## Ga2AlSb3 (#12), (001) in-plane biaxial strain of +1%
PET-OMat-S (machine-learned potential) results
volume: 24 Å^3/atom

## Cd2SeTe (#156), (0001) in-plane biaxial strain of -1.5%
DFT-PBE results
calculated band gap E_g: 0.2 eV

## ScGaAlInO6 (R3), -1.5% uniaxial strain along [0001]
SCAN results
calculated band gap E_g: 4.0 eV

## WC-type niobium nitride, (11-20) in-plane biaxial strain of +1.5%
DFT-r2SCAN results
density of electronic states g(E) within roughly 0.2 eV on either side of the Fermi level: 0.066 states/eV per atom

## Ga7AsSb6 (#160)
DFT-r2SCAN results
E_form: -0.2 eV atom⁻¹

## hafnium oxide (HfO2) (#60)
revPBE results
calculated band gap E_g: 4.6 eV
experiment: HfO2 (phase not stated): band gap = 5.8 eV

## Bi3SbTe6 (#160), (0001) in-plane biaxial strain of -2%
GFN1-xTB (tight binding) results
energy relative to the unstrained structure: 4.500 meV atom⁻¹
average in-plane normal stress (+ tensile, − compressive): -1.210 GPa

## Fe2CoPt2 (I4mm)
PET-OMat-S (machine-learned potential) results
remark: without LO-TO splitting
maximum zone-center phonon frequency (no LO-TO splitting): 238 cm⁻¹

## Na3SbS4 (P-421c), at 3 GPa
HSE06@PBE results
calculated band gap E_g: 2.9 eV

## CdZnO2 (#160)
B3LYP results
calculated E_g (direct): 1.704 eV

## Bi2P2Se3 (R-3m)
RPBE results
density of electronic states g(E) within roughly 0.2 eV on either side of the Fermi level: 0.311 states/eV per atom

## Sr2CoSbO6 (C2/m)
DFT-r2SCAN results
net spin moment: 0.0 μ_B/atom

## BeSiP2 (#187)
optB88-vdW results
E_form: 0.4 eV atom⁻¹

## Ni20B6Sn3 (#225)
DFT-PBE results
cell parameter a: 10.67 Å
experiment: a = 10.598 Å (diffraction)

## RuFe2Pd (#123)
DFT-PBEsol results
remark: doubtful
density of electronic states g(E) within roughly 0.4 eV on either side of the Fermi level: 1.241 states/eV per atom
maximum site-projected spin moment: 2.849 μ_B

## CdZnSn2O6 (R3), -0.75% biaxial strain in the (10-10) plane
DFT-PBEsol results
conduction-band effective mass: 0.18 m0